DFT results

compound  symmetry  system  experiment  theory  remark  result
Hf4Rh7Ga6  Im-3m  -  -  r2SCAN  -  formation enthalpy -0.80 eV atom⁻¹
Cr2MnSi6  Fmmm  -  -  r2SCAN  -  maximum magnetic moment on an individual atom 1.00 μB; μ0M 0.00 T; magnitude of the spin polarization at the Fermi level 0.0 %; magnetic energy difference ΔE = E_other − EFM (lowest-energy other order) -2 meV per magnetic atom
La3Mg2SbO9  P-3c1  -  -  r2SCAN  -  computed band gap 4.45 eV
NiCoN  P4/mmm  -  -  a learned potential, on a structure that the potential relaxed and DFT didn't  -  equilibrium volume V0 from ML force field relaxation only (no DFT relaxation) 9.24 Å³ per atom; formation energy from a machine-learning potential on its own relaxed structure without DFT relaxation 0.099 eV atom⁻¹; ΔE_MLIP vs. competing phases (MLIP-relaxed, not DFT-relaxed) 122 meV/atom
Hf2Zr2In  Cmmm  -  -  r2SCAN  -  volumetric mass density 9.80 g/cm³; energy above the convex hull of competing phases 3 meV/atom; cohesive energy per atom 5.50 eV atom⁻¹; density of states at the Fermi level 0.76 per eV per atom
nickel(IV) fluoride  I4/mmm  -  -  r²SCAN+U  -  formation enthalpy -1.33 eV atom⁻¹
NaCuFe2Se4  Cm  -  -  a study of an altermagnet's splitting in HSE06 (with r²SCAN's k-mesh correction)  from a coarse k-mesh  mean altermagnetic spin-splitting energy calculated with the HSE06 hybrid functional 0.099 eV
chalcopyrite-type zinc silicon diphosphide  -  -  -  r²SCAN+rVV10  -  average volume per atom 18.8 Å³ per atom
CaAu2O4  I41/a  -  volume 12.86 Å³/atom (diffraction)  r²SCAN+rVV10  -  average volume per atom 12.8 Å³ per atom
MnIrGa  I-4m2  -  -  r2SCAN  -  formation enthalpy -0.35 eV atom⁻¹
NaZnAs  P4/nmm  -  -  HSE06  -  computed band gap 1.22 eV
B3AsO6  P31m  -  -  r²SCAN+rVV10  -  average volume per atom 10.2 Å³ per atom
Cu2MgSe2  P-3m1  -  -  r²SCANh  -  computed band gap 1.62 eV
MnPdAs  P-62m  -  -  r2SCAN  -  formation enthalpy -0.43 eV atom⁻¹
manganese(III) oxide hydroxide  Pc  -  -  r²SCAN+U  -  net magnetization 1.00 Bohr magnetons per atom
La2Ti2O7  Cmc21  -  La2Ti2O7 (monoclinic layered perovskite, P21): density 5.78 g/cm³ (theoretical density from unit cell)  r2SCAN  -  volumetric mass density 5.78 g/cm³; energy above the convex hull of competing phases 6 meV/atom; cohesive energy per atom 7.01 eV atom⁻¹
Li2CrF4  C2/m  -  -  r2SCAN  -  volumetric mass density 3.06 g/cm³; cohesive energy per atom 4.40 eV atom⁻¹
TiNbGa  P63/mmc  -  -  r2SCAN  -  volumetric mass density 7.17 g/cm³; energy above the convex hull of competing phases -35 meV/atom; cohesive energy per atom 5.12 eV atom⁻¹; density of states at the Fermi level 0.40 per eV per atom
lithium yttrium iodide  R-3  -  -  r²SCAN+rVV10  -  volumetric mass density 4.41 g/cm³; cohesive energy per atom 3.24 eV atom⁻¹
SrBe3O4  P-62c  -  -  r²SCANh  -  formation enthalpy -3.01 eV atom⁻¹
MgNiZn2  F-43m  -  -  r2SCAN  -  formation enthalpy -0.11 eV atom⁻¹
MoCrReB6  P3m1  non-spin-polarized  -  r2SCAN  -  bulk modulus 320 GPa
CrSbTe  Pmn21  -  -  r²SCAN+rVV10  -  formation enthalpy -0.25 eV atom⁻¹
RbCrMo2O8  P-3m1  -  -  r2SCAN  -  volumetric mass density 3.68 g/cm³; energy above the convex hull of competing phases -23 meV/atom; cohesive energy per atom 5.44 eV atom⁻¹
Sc2VIr5B2  P4/mbm  -  volume 13.45 Å³/atom (diffraction)  PBE  -  average volume per atom 13.6 Å³ per atom
Sc2MgIn  Fm-3m  -  -  r2SCAN  -  modulus of rigidity 36 GPa; Young modulus 91 GPa
potassium tetraiodoaurate(III)  I4/mcm  -  -  r²SCAN+rVV10  -  net magnetization 0.00 Bohr magnetons per atom
magnesium aluminium hydride  P-3m1  -  -  HSE06  -  computed band gap 5.59 eV
Mg2BeN2  I4/mmm  -  -  r²SCAN+rVV10  -  average volume per atom 14.0 Å³ per atom
LiPaO3  P63/mmc  -  -  r2SCAN  -  net magnetization 0.00 Bohr magnetons per atom
GdCd4In  F-43m  -  -  r2SCAN  -  formation enthalpy -0.11 eV atom⁻¹
RbTbZnTe3  Cmcm  -  -  r2SCAN  -  average volume per atom 35.1 Å³ per atom